How well do first-principles methods describe C4H2Cl2N4O2 (C2/c)?

Volume: calculated: r2SCAN+rVV10 12.7 Å³/atom | measured: 13.65 Å³/atom (295 K, diffraction)